Calculated properties

| Crystal | Symmetry | Functional | Formation energy per atom [eV atom⁻¹] | observed |
|---|---|---|---|---|
| CdAlSbTe | R3m | r2SCAN+rVV10 | -0.4 | - |
| orthorhombic TiCaO₃ | - | r2SCAN meta-GGA | -3.5 | formation enthalpy = -397.4 kcal/mol, or -3.447 eV/atom |
| FeTiO3 | Cc | r2SCAN+U | -2.6 | FeTiO3 (R-3): formation enthalpy = -1237 kJ/mol (298 K, Kubaschewski's thermochemical tables) |
| CuBa₂O₃ | Immm, no. 71 | HSE06 hybrid DFT | -2.0 | - |